How well do first-principles methods describe Tm2Te5O13 (P-1)?

Volume. Calculations give 14.67 Å³/atom with r2SCAN+rVV10. Measurements give 15.09 Å³/atom (diffraction).